{"formula": "monoclinic BiInSe2", "sg": "Pm, monoclinic", "xc": "LDA", "computed band gap [eV]": 0.0}
{"formula": "tetragonal Al4Au3GeLa2", "sg": "P-4m2, tetragonal", "xc": "HSE", "density of states within about 0.2 eV of the Fermi level [states/eV per atom]": 0.312}
{"formula": "C28H30O2S2", "sg": "P-1", "case": "at 4 GPa", "xc": "rVV10", "remark": "doubtful: the cell isn't fully relaxed", "volume [Å³ per atom]": 8, "experimental value": "C28H30O2S2 (P-1) at ambient pressure: volume 9.95 Å³/atom (293 K, diffraction)"}
{"formula": "tetragonal Co5Rh4", "sg": "I4/mmm, tetragonal", "xc": "PET-OMat-S (machine-learned potential)", "formation energy [eV per atom]": 0.1}
{"formula": "orthorhombic CoNiSe3", "sg": "Cmc21, orthorhombic", "xc": "mBEEF", "remark": "doubtful: it includes the strain energy of another functional's geometry", "formation energy [eV per atom]": -0.2}
{"formula": "orthorhombic CClN", "sg": "Pmmn, orthorhombic", "case": "at 3 GPa", "xc": "LDA", "remark": "without LO-TO splitting", "highest zone-center phonon [cm⁻¹]": 2253, "experimental value": "CClN (Pmmn) at ambient pressure: highest zone-centre phonon 2210 cm⁻¹ (polycrystal, 78 K, Raman)"}
{"formula": "cubic Hf3MgN", "sg": "Pm-3m, cubic", "xc": "GGA-PBEsol", "remark": "without LO-TO splitting", "highest zone-center phonon [cm⁻¹]": 549}
{"formula": "trigonal C8Si5Ti3", "sg": "P3m1, trigonal", "case": "-2% isotropic strain within the (11-20) plane", "xc": "MACE-MPA-0 (machine-learned potential)", "volume [Å³ per atom]": 11}
{"formula": "Pd10CdGaAs2", "sg": "Pmmm", "case": "-0.5% biaxial strain in the (100) plane", "xc": "GGA-PBEsol", "density of states within about 0.4 eV of the Fermi level [states/eV per atom]": 0.336, "energy relative to the unstrained cell [meV/atom]": 0.498, "mean in-plane stress, positive in tension [GPa]": -1.004}
{"formula": "CoAl5", "sg": "P4/mmm", "case": "on the lattice of AgAl5", "xc": "LDA", "density of states within about 0.2 eV of the Fermi level [states/eV per atom]": 0.482}
{"formula": "monoclinic C6H8Cl2N2Ni", "sg": "P2/c, monoclinic", "xc": "optB86b-vdW+U", "electron effective mass [electron masses]": 2.21}
{"formula": "orthorhombic As2FeV", "sg": "Pmc21, orthorhombic", "xc": "HSE", "density of states within about 0.2 eV of the Fermi level [states/eV per atom]": 0.233, "spin polarisation near the Fermi level [%]": 29.25, "largest spin moment on one atom [μB]": 2.159}
{"formula": "La6Sn3N2", "sg": "I4/mmm", "xc": "HSE", "computed band gap [eV]": 0.0}
{"formula": "tetragonal CoCu4Ti3", "sg": "P4mm, tetragonal", "xc": "EV93", "density of states within about 0.2 eV of the Fermi level [states/eV per atom]": 1.041}
{"formula": "hexagonal Se2Ti", "sg": "P63mc, hexagonal", "xc": "TM", "remark": "doubtful: it includes the strain energy of another functional's geometry", "energy relative to the octahedral (1T) structure [meV/atom]": 6.84}
{"formula": "tetragonal Na2S2Sr", "sg": "I4/mmm, tetragonal", "case": "cell parameters taken from SrAg2S2", "xc": "GGA-PBEsol", "mean distance to the nearest neighbour [Å]": 2.747, "mean distance from the Na site to its 8 nearest neighbours [Å]": 2.705}
{"formula": "Ba4CuAuBi2", "sg": "P4/mmm", "xc": "PET-OMat-S (machine-learned potential)", "lowest optical phonon at the zone centre (negative if imaginary) [cm⁻¹]": 29.11}
{"formula": "monoclinic GeInN3Zn", "sg": "Cc, monoclinic", "xc": "HSE", "computed band gap [eV]": 2.2}
{"formula": "orthorhombic NiPd3", "sg": "Cmmm, orthorhombic", "xc": "PBEsol+SOC", "density of states within about 0.2 eV of the Fermi level [states/eV per atom]": 1.706, "largest spin moment on one atom [μB]": 0.882, "largest orbital moment on one atom, in size [μB]": 0.091}
{"formula": "Ag2GaAsSe4", "sg": "I-4", "xc": "PET-OMat-S+D3(BJ) (machine-learned potential)", "volume [Å³ per atom]": 26}
{"formula": "MnSnNi6", "sg": "P4/mmm", "xc": "r²SCAN", "magnetic moment [μB per atom]": 0.7}
{"formula": "Co10FeCu", "sg": "Cm", "xc": "r²SCAN", "density of states within about 0.4 eV of the Fermi level [states/eV per atom]": 0.794, "spin polarisation near the Fermi level [%]": -68.74, "largest spin moment on one atom [μB]": 2.834}
{"formula": "gamma-MnS", "case": "at 1.5 GPa", "xc": "GGA-PBEsol", "remark": "not the ground state", "density of states within about 0.2 eV of the Fermi level [states/eV per atom]": 0.569, "mean Fermi velocity [10⁵ m/s]": 2.012, "spin polarisation near the Fermi level [%]": -43.94, "largest spin moment on one atom [μB]": 4.218, "magnetocrystalline anisotropy (positive for an easy axis) [meV/atom]": -0.011, "magnetocrystalline anisotropy per volume (positive for an easy axis) [MJ/m³]": -0.085, "experimental value": "MnS (wurtzite, P63mc) at ambient pressure: ordered moment 5 μB (for Mn)"}
{"formula": "cubic Cd4FeHf", "sg": "F-43m, cubic", "xc": "HSE", "remark": "not the ground state", "largest spin moment on one atom [μB]": 3.244}